DFT results

Experimentally, CsPbI3 (Pnma) has a formation enthalpy of -538.9 kJ/mol, or -1.117 eV/atom (solution calorimetry in DMSO). According to MS2, cesium lead iodide (Pm-3m, #221) has an E_f of -1.17 eV per atom.
According to PBEsol, Cs2Pb2Cl3Br3 (P-4m2, #115) ((001) biaxial strain, ε = +3%) has an electron band mass of 0.27 m0.
At the PET-OMat-S (machine-learned potential) level, PrFeS3 (Pm-3m, #221) shows a mean atomic volume of 18.9 Å3/atom.
According to LDA, SnGeSb2Te5 (Cm) has a mean atomic volume of 30.9 Å3/atom.
At the LAK level, Ca2WTeO8 (I-4) shows an E_f of -2.50 eV per atom.
Experimentally, Ta (Im-3m) has a shear modulus of 68.65 GPa, a Young's modulus of 186 GPa (bulk), a C11 of 267 GPa (bcc), a C12 of 154.46 GPa (cubic, single crystal, 298 K), a C44 of 82.5 GPa (at 25 °C, by ultrasonic pulse superposition, on a single crystal) and a Poisson's ratio of 0.34 (polycrystal, annealed, commercial purity). According to CHGNet 0.3.0 (machine-learned potential), body-centered cubic tantalum has a Hill shear modulus of 26.91 GPa, a Hill Young's modulus EH of 77.17 GPa, an elastic stiffness c11 of 225.4 GPa, an elastic stiffness c12 of 179.6 GPa, an elastic stiffness c44 of 29.94 GPa and a Voigt-Reuss-Hill Poisson ratio ν_VRH of 0.434.
According to PBE, Sr2ZrPbO6 (Fm-3m) has a hole effective mass mh* harmonically averaged over directions of 1.086 m0.
According to PET-OMAD-S (machine-learned potential), TaTiAl2 (I4/mmm, #139) has a min. optical phonon freq. at Γ (imag. as negative) of 154.4 cm^-1.
At the MACE-MPA-0 (machine-learned potential) level, Hf3Zr2TiN6 (Cm, #8) (-0.5% strain applied along the [100] axis) shows a strain-induced change in total energy of 0.345 meV per atom and a uniaxial stress (tension positive) of -1.930 GPa.
Experiment gives unstrained ZrO2 (tetragonal, P42/nmc) a band gap of 5.8 eV. According to HSE06@PBE, zirconia (P4_2/nmc, #137) ((110) biaxial strain, ε = +1.5%) has a computed band gap of 6.04 eV.
According to PBEsol, PbSi4CGe4 (Cm, #8) has a computed band gap of 0.00 eV.
According to HSE06@PBE, K2CaH2I2 (P4/mmm, #123) has a computed lowest direct band-gap energy E_dir of 4.765 eV.
At the PBE level, RbNaGeAs2 (Ima2, #46) (keeping the KNaGeAs2 lattice) shows a mean nearest-neighbor separation of 2.787 Å and a ⟨d⟩ from the Rb site to its 8 NNs of 3.417 Å.
At the PBE+D3(BJ) level, NbWSe4 (P-6m2) (+2.4% biaxial strain in the (0001) plane) shows a strain component in the direction normal to (0001) of -0.809 %.
At the PBEsol level, ZnHfO3 (R3c) shows an electron band mass of 0.39 m0.
At the PET-OMat-S (machine-learned potential) level, Ir2Co3Al5 (P-6m2, #187) shows a min. optical phonon freq. at Γ (imag. as negative) of 29.35 cm^-1.
According to PBE+SOC, a two-dimensional crystal of WSSe (in-plane εxx = εyy = -1%) (remark: doubtful) has an electron affinity (EA) of 3.36 eV.
Experiment gives AgAlTe2 (I-42d) a volume of 29.31 Å³/atom (diffraction). At the revTPSS level, chalcopyrite silver aluminum telluride shows a mean atomic volume of 30.5 Å3/atom.
At the PBEsol level, a two-dimensional crystal of molybdenum disulfide (in-plane εxx = εyy = -0.5%) shows a strain-induced change in total energy of 0.828 meV per atom and an average in-plane stress (tensile positive) of -0.732 N/m.
At the LDA level, SnGeSb4Te8 (C2/m, #12) shows a D(E) averaged from about 0.4 eV below to about 0.4 eV above EF of 0.432 states/eV per atom.
According to rev-vdW-DF2, MnZnPBr (R3m, #160) has an E_f of -0.28 eV per atom.
At the PBE level, Si2GeO6 (C222) (at 20 GPa) shows an electron band mass of 0.53 m0.
According to HSE06, SnGeS2 (Pmc21) (on the lattice of SnGeSe2) has a computed band gap of 2.06 eV.
At the PBE+rVV10L level, HfNbGe4 (F222, #22) ((001) biaxial strain, ε = -1.5%) shows a D(E) averaged from about 0.2 eV below to about 0.2 eV above EF of 0.307 states/eV per atom.
Measurements on Mg2Si (Fm-3m) find a volume of 21.34 Å³/atom (diffraction). According to AM05, antifluorite magnesium silicide has a mean atomic volume of 21.1 Å3/atom.
According to PBE, Ti5Sn3 (P6_3/mcm, #193) ((0001) biaxial strain, ε = +2.4%) has a computed band gap of 0.00 eV.
According to PBEsol, CoPd3Ni2 (Amm2) (+3% biaxial strain in the (001) plane, other dimensions held) has a net magnetization of 0.74 μB/atom.
According to PBEsol+D3, AuGaSeTe (P3m1, #156) has a D(E) averaged from about 0.4 eV below to about 0.4 eV above EF of 0.453 states/eV per atom.
At the MACE-MPA-0+D3(BJ) (machine-learned potential) level, Na2Ba6TaBiO12 (R-3, #148) (remark: without LO-TO splitting) shows a highest-frequency Γ mode without LO–TO splitting of 656 cm^-1.
At the CHGNet 0.3.0 (machine-learned potential) level, PbTi2NbO6 (R32, #155) (remark: doubtful: it relaxed to a cell whose proportions differ from the given one's by over 8%) shows a mean atomic volume of 12.0 Å3/atom.
According to HSE06, tetragonal lead titanate (P4mm, #99) (+1.6% strain applied along the [110] axis) has a computed band gap of 2.86 eV.
At the PBEsol+D3 level, In3Al3P4As2 (Cm) (+0.8% biaxial strain in the (010) plane) shows an electron band mass of 0.13 m0.